## LaMn$_2$AsF$_4$ [P3m1]
r2SCAN+U results
mean atomic volume: 17.7 Å³/atom

## Y3Pt5Al6 [Immm]
r2SCAN results
mean atomic volume: 17.7 Å³/atom

## SrLaMnO$_4$ [I4mm]
r2SCAN+U+rVV10 results
mean atomic volume: 13.4 Å³/atom

## MnBr$_2$ [C2/m]
r2SCAN+U results
mean atomic volume: 27.4 Å³/atom

## FrRa$_2$SbBr$_2$ [P$\bar{3}$m1]
r2SCAN+rVV10 results
mean atomic volume: 46.9 Å³/atom

## Ba$_2$BiNiO$_6$ [R$\bar{3}$m]
r2SCAN+U results
mean atomic volume: 14.8 Å³/atom

## SrCaCuH6 [P63mc]
PBEsol results
mean atomic volume: 10.1 Å³/atom

## perovskite CsCaH$_3$
PBE results
mean atomic volume: 19.8 Å³/atom

## Zn$_2$Ni$_3$AlO$_8$ [P$\bar{1}$]
r2SCAN+U results
mean atomic volume: 9.7 Å³/atom

## Th$_4$Ni$_3$Rh [P2$_1$/m]
r2SCAN results
mean atomic volume: 21.8 Å³/atom

## Be2NiN2 [P-3m1]
PBE results
mean atomic volume: 7.9 Å³/atom

## Sc$_2$CoSb$_2$ [Pn$\bar{3}$m]
r2SCAN results
mean atomic volume: 22.1 Å³/atom

## NaCu$_2$InI$_6$ [C2/m]
r2SCAN+rVV10 results
mean atomic volume: 33.0 Å³/atom

## CsOH·2H$_2$O [P4mm]
r2SCAN+rVV10 results
mean atomic volume: 10.8 Å³/atom
lab value: CsH5O3 (Pca21): volume 11.31 Å³/atom (diffraction)

## SrPbFe$_2$O$_6$ [Fm$\bar{3}$m]
r2SCAN+rVV10 results
mean atomic volume: 11.3 Å³/atom

## RbKCa$_2$P$_2$ [P4/nmm]
r2SCAN+rVV10 results
mean atomic volume: 31.6 Å³/atom

## AuIn$_2$ [Fmm2]
r2SCAN results
mean atomic volume: 24.8 Å³/atom
lab value: AuIn2 (Fm-3m): volume 22.91 Å³/atom (diffraction)

## FeClF [P21]
r2SCAN+U results
mean atomic volume: 16.3 Å³/atom

## KInTe$_2$ [I$\bar{4}$2d]
PBE results
mean atomic volume: 42.8 Å³/atom
lab value: KInTe2 (I4/mcm): volume 33.53 Å³/atom (diffraction)

## KCr$_3$O$_8$ [P$\bar{3}$m1]
r2SCAN+U results
mean atomic volume: 15.0 Å³/atom
lab value: KCr3O8 (C2/m): volume 14.89 Å³/atom (diffraction)

## otavite (CdCO3) [R-3c]
r2SCAN results
mean atomic volume: 11.5 Å³/atom
lab value: volume 11.39 Å³/atom (diffraction)

## NaBeP [F$\bar{4}$3m]
LAK results
mean atomic volume: 14.8 Å³/atom

## CuGe$_4$P$_3$ [P222$_1$]
r2SCAN results
mean atomic volume: 20.1 Å³/atom

## LuSn$_2$NbO$_6$ [R3m]
r2SCAN results
mean atomic volume: 14.7 Å³/atom

## CrBO3 [R-3c]
r2SCAN+rVV10 results
mean atomic volume: 8.6 Å³/atom
lab value: volume 8.59 Å³/atom (diffraction)

## LaAuCdAs$_2$ [P3m1]
r2SCAN+rVV10 results
mean atomic volume: 24.1 Å³/atom

## 1144-type CsCaFe$_4$As$_4$
r2SCAN results
mean atomic volume: 21.3 Å³/atom

## BiInO$_3$ [Pna2$_1$]
r2SCAN+rVV10 results
mean atomic volume: 13.9 Å³/atom
lab value: volume 13.99 Å³/atom (diffraction)

## Rb$_2$HgF$_2$ [P4/nmm]
r2SCAN results
mean atomic volume: 24.9 Å³/atom

## Co4S15 [Pm]
r2SCAN+rVV10 results
mean atomic volume: 18.9 Å³/atom

## Ba2CuHgO4 [P4/mmm]
r2SCAN results
mean atomic volume: 18.2 Å³/atom

## MgNiSn [Pnma]
r2SCAN results
mean atomic volume: 18.1 Å³/atom